DFT results

Ga_{Y}[0] (14-fold site) in ordered Y2AgIn0.5Ga0.5 [R-3m] (32-atom cell, μi = μi(pure element)) was studied in PET-OMAD-S (machine-learned potential), where its formation energy equals 0.72 eV.
Within HSE06+D3, ScSb3Se4TeS [Pm] is found to have a Te–neighbour distance averaged over the 3 closest atoms of 2.969 Å and a S–neighbour distance averaged over the 3 closest atoms of 2.638 Å.
Within SCAN+rVV10, La_{Sc} (next to 10 Cu and 8 Ni) in Sc2Ni5Cu5 [Pmmm] (1 out of 4) (remark: doubtful: it includes the strain energy of another functional's geometry) is found to have a substitution energy E_sub of -0.10 eV.
S_{N} in In4NP2As [Pmm2] (1 out of 4) was studied in r²SCAN, where its electronic density of states near the Fermi level (within about 0.4 eV) equals 0.108 states/eV per atom.
Within LDA, a (110)-oriented film of Ru3PtGeSi3 (thickness ≈ 11 Å) is found to have an electronic density of states near the Fermi level (within about 0.2 eV) of 0.336 states/eV per atom.
ordered Cd0.5Zn0.5Si0.5Ge0.5As2 [I-4] was studied in GGA-PBEsol, where its density ρ equals 5.184 g cm⁻³, its average nearest-neighbor distance equals 2.425 Å, its lattice parameter a equals 5.763 Å, its unit-cell parameter c equals 11.15 Å, its Si–neighbour distance averaged over the 4 closest atoms equals 2.379 Å and its Ge–neighbour distance averaged over the 4 closest atoms equals 2.441 Å.
Within HSE, Cd substituting for Al (4-fold site) in CaAl2SiO6 [Cc] (1 in 8) is found to have a calculated widest DOS gap near the Fermi level EF of 3.677 eV, a calculated E_gap (HOMO-LUMO) of 1.686 eV, a total spin magnetic moment of the cell of 1 μB and a maximum spin magnetic moment on a single atom of 0.704 μB.
Within r²SCAN+D4+SOC, Cu_{Ga} in SC16 GaAs (1 out of 32) (remark: doubtful: it includes the strain energy of another functional's geometry) is found to have a substitution energy E_sub of 1.27 eV.
CaRu2Ga3 [Cmcm] was studied in HSE, where its electronic density of states near the Fermi level (within about 0.4 eV) equals 0.388 states/eV per atom.
Si_{Ge} (5-fold site) in Ni2ZrGe2 [P4/nmm] (1 out of 16) was studied in MACE-MPA-0 (machine-learned potential), where its substitution energy E_sub equals -0.63 eV.
Within HSE, Al_{La}[0] in La2Ag3GaAl4 [P-4m2] (30-atom cell, μi = μi(pure element)) (remark: doubtful: it includes the strain energy of another functional's geometry) is found to have a formation energy of 3.83 eV.
TlSnBr3 [R3c] was studied in GGA-PBEsol, where its lattice parameter a equals 7.928 Å and its unit-cell parameter c equals 19.88 Å.
A sheet of WMo2S3Te3 [Cm] (1 layer) was studied in LDA (remark: doubtful), where its valence band maximum below the vacuum level equals 6.01 eV.
the (110) CrRh surface [P4/mmm] (11.1 Å thick layer) was studied in r²SCAN, where its average nearest-neighbor distance equals 2.608 Å, its film thickness measured between the outermost atomic centers equals 10.29 Å and its minimum nearest-neighbour distance equals 2.605 Å.
Within WC, a neutral K vacancy in K2Li3I5 [C2/m] (30-atom cell, from the pure elements) (remark: doubtful: it includes the strain energy of another functional's geometry) is found to have a formation energy of 4.00 eV.
Within HSE, Ag substituting for Ir in Mg2IrAl3 [R-3m] (1 in 8) is found to have a substitution energy E_sub of 2.41 eV.
Within HSE, Cd_{Zn} (site 1 of 2) in ordered Mg0.25Zn0.75Te [Amm2] (8.33% Cd doping) is found to have a calculated widest DOS gap near the Fermi level EF of 2.128 eV and a calculated E_gap (HOMO-LUMO) of 2.128 eV. As measured, undoped Mg0.25Zn0.75Te (alloy, F-43m) has a band gap of 2.4 eV (UV-vis-NIR transmittance).
ordered In0.875Ga0.125As [Cm] was studied in r²SCAN+D3(BJ), where its calculated E_gap (HOMO-LUMO) equals 0.189 eV.
TiZr8 [P6/mmm] was studied in AM05, where its average volume per atom equals 21.7 A^3/atom.
Within HISS, Ga_{Ge} (8-fold site) in La2ScRh4Ge3 [C222] (1 out of 9) is found to have an electronic density of states near the Fermi level (within about 0.4 eV) of 0.419 states/eV per atom.
Zr_{Hf} (site 1 of 2) in Hf2InC [R3m] (1 out of 14) was studied in MACE-MPA-0 (machine-learned potential), where its substitution energy E_sub equals 0.01 eV.
Ru_{Ta}[0] in TaRuNi4 [F-43m] (cell size N_atoms = 24) was studied in r²SCAN, where its electronic density of states near the Fermi level (within about 0.4 eV) equals 1.038 states/eV per atom, its DOS spin polarization near EF equals -27.04 %, its total spin magnetic moment of the cell equals 9.776 μB and its maximum spin magnetic moment on a single atom equals 0.718 μB.
Within GGA-PBEsol, a (110) film of ScRu2Bi (about 9 Å thick, with Os for the outermost Ru) is found to have an average nearest-neighbor distance of 2.683 Å, a geometric thickness (center to center of the outermost atoms) of 7.687 Å and a substituent–host nearest-neighbor distance in the film of 2.592 Å.
the (010) TiWB2 surface [Pmc2_1] (4.5 Å thick layer) was studied in r²SCAN, where its surface energy γ equals 4.00 J m⁻².
the (100) Zr2RhAu6 surface [C2/m] (12.0 Å thick layer) was studied in HSE, where its electronic density of states near the Fermi level (within about 0.2 eV) equals 0.467 states/eV per atom.
Within GGA-PBEsol, BaFeCoP2 [I-4m2] is found to have a lattice parameter a of 3.714 Å, a unit-cell parameter c of 12.38 Å, a density ρ of 6.108 g cm⁻³, an average nearest-neighbor distance of 2.399 Å and a minimum nearest-neighbour distance of 2.180 Å.
the (010) MgHgZnTe3 surface [Cm] (8.9 Å thick layer) was studied in HSE, where its valence band maximum below the vacuum level equals 5.83 eV.
Si_{Al} in BaCuZnAl [R3m] (1 out of 8) was studied in r²SCAN, where its lattice parameter a equals 4.335 Å, its unit-cell parameter c equals 17.55 Å, its avg. dopant–NN distance (6 neighbors) equals 2.525 Å and its relative change in mean atomic volume equals -0.898 %.
Y2FeAl5Ga [I4mm] was studied in MACE-MPA-0 (machine-learned potential), where its average volume per atom equals 18.2 A^3/atom.
Within r²SCAN, the (110) TiSe surface [Pnma] (9.0 Å thick layer) is found to have a surface energy γ of 1.30 J m⁻².
Within HSE, the (110) ordered Sr0.5Ca0.5O surface [P4/mmm] (12.4 Å thick layer) is found to have a valence band maximum below the vacuum level of 4.47 eV.
the (110) TiTa2 surface [I4/mmm] (13.9 Å thick layer) was studied in LDA (VWN) (remark: doubtful: it includes the strain energy of another functional's geometry), where its surface energy γ equals 2.35 J m⁻².